Computed values

r2SCAN+D3(BJ)-ATM predicts that Sc$_3$SiSe$_2$ [Immm] has an E$_{form}$ of -1.59 eV atom⁻¹.
LDA predicts that a 2D sheet of NiFe$_2$Te$_2$ [Ibam] (1 layer) (remark: doubtful: it includes the strain energy of another functional's geometry) has an E$_{form}$ of 0.18 eV atom⁻¹.
r2SCAN gives HgZnCd$_4$S$_3$Te$_3$ [Cm] an E$_{form}$ of -0.55 eV atom⁻¹.
AM05 gives Ti3Ta3Ge4 [Amm2] (remark: doubtful: it includes the strain energy of another functional's geometry) an E$_{form}$ of -0.62 eV atom⁻¹.
r2SCAN gives W$_2$Y$_5$S$_{12}$ [C2/m] an E$_{form}$ of -1.75 eV atom⁻¹.
LDA predicts that ordered Cd$_{0.2}$Mg$_{0.2}$Zn$_{0.6}$O [P1] (remark: doubtful: it includes the strain energy of another functional's geometry) has an E$_{form}$ of -1.89 eV atom⁻¹.
PBEsol predicts that TiLiNaF$_6$ [P312] has an E$_{form}$ of -3.22 eV atom⁻¹.
RPA@r2SCAN gives NbW2B6 [R-3m] an E$_{form}$ of -0.30 eV atom⁻¹.
PBEsol gives Na$_2$PSe$_3$ [Cmce] an E$_{form}$ of -0.69 eV atom⁻¹.
BEEF-vdW predicts that Pb$_6$S$_2$TeSe$_3$ [C2] (remark: doubtful: it includes the strain energy of another functional's geometry) has an E$_{form}$ of -0.55 eV atom⁻¹.
HSE06 gives RhCoV$_3$Nb$_3$ [R3] an E$_{form}$ of -0.14 eV atom⁻¹.
HSE06 predicts that Sc$_4$Ba$_3$O$_9$ [R$\bar{3}$m] has an E$_{form}$ of -3.37 eV atom⁻¹.
r2SCAN gives La$_4$MgCaSe$_3$S$_3$ [P2/m] an E$_{form}$ of -2.15 eV atom⁻¹.
PBEsol predicts that RuAgCsCl$_6$ [P312] has an E$_{form}$ of -0.88 eV atom⁻¹.
PBEsol predicts that InIr$_4$Ca$_2$Ge$_3$ [P$\bar{4}$m2] has an E$_{form}$ of -0.54 eV atom⁻¹.
PBEsol gives GaCu$_3$Zr$_2$ [Fmmm] an E$_{form}$ of -0.31 eV atom⁻¹.
r2SCAN+rVV10 gives CuCo$_4$Se$_8$ [F$\bar{4}$3m] (remark: doubtful: it includes the strain energy of another functional's geometry) an E$_{form}$ of -0.34 eV atom⁻¹.
r2SCAN+D3(BJ) gives SrZn2AlSi [I4mm] an E$_{form}$ of -0.34 eV atom⁻¹.
PET-OMat-S (machine-learned potential) gives SnIn$_2$S [I$\bar{4}$2d] an E$_{form}$ of -0.20 eV atom⁻¹.
HSE06 gives Ga$_7$Te$_{10}$ [R32] (remark: doubtful: it includes the strain energy of another functional's geometry) an E$_{form}$ of -0.43 eV atom⁻¹. Experimentally, Ga7Te10 (R32) has a formation enthalpy of -958 kJ/mol (relying on a tabulated enthalpy of Ga₂Te₃, at 298 K, by the electromotive force method).
r2SCAN-L gives Zn$_2$Ag$_3$La [P6$_3$/mmc] (remark: doubtful: it includes the strain energy of another functional's geometry) an E$_{form}$ of -0.21 eV atom⁻¹.
PBEsol predicts that Sn$_4$Rh$_2$LaCa [P$\bar{1}$] has an E$_{form}$ of -0.76 eV atom⁻¹.
r2SCAN+rVV10 predicts that MnAsSe4 [C2/m] (remark: doubtful: it includes the strain energy of another functional's geometry) has an E$_{form}$ of -0.34 eV atom⁻¹.
HSE06 gives ordered In$_{0.6}$Ga$_{0.4}$P$_{0.2}$As$_{0.8}$ [Cm] an E$_{form}$ of -0.39 eV atom⁻¹.
r2SCAN+D3(BJ)-ATM predicts that AlLa$_2$Mg [P4/mmm] has an E$_{form}$ of -0.25 eV atom⁻¹.
PET-MAD-S 1.6 (machine-learned potential) gives gamma-cesium lead iodide [Pnma] an E$_{form}$ of -1.36 eV atom⁻¹. In experiments on it, the formation enthalpy is -538.9 kJ/mol (solution calorimetry in DMSO).
PBEsol gives Au$_7$Pd$_2$Ca$_3$ [C2/m] (remark: doubtful: it relaxed to a cell whose proportions differ from the given one's by over 8%) an E$_{form}$ of -0.57 eV atom⁻¹.
r2SCAN gives Sc$_{10}$BC [C2/m] (remark: doubtful: it includes the strain energy of another functional's geometry) an E$_{form}$ of -0.12 eV atom⁻¹.
r2SCAN+D3(BJ) gives Hf2Se3Te [Pm] an E$_{form}$ of -1.40 eV atom⁻¹.
r2SCAN+SOC gives Lu3In5 [Cmmm] (remark: doubtful: it includes the strain energy of another functional's geometry) an E$_{form}$ of -0.47 eV atom⁻¹.
HSE06+D3(BJ) gives Nb$_2$TiSnS$_8$ [C2] an E$_{form}$ of -1.07 eV atom⁻¹.
r2SCAN+D4 predicts that InAg$_5$Sr [I$\bar{4}$m2] has an E$_{form}$ of -0.19 eV atom⁻¹.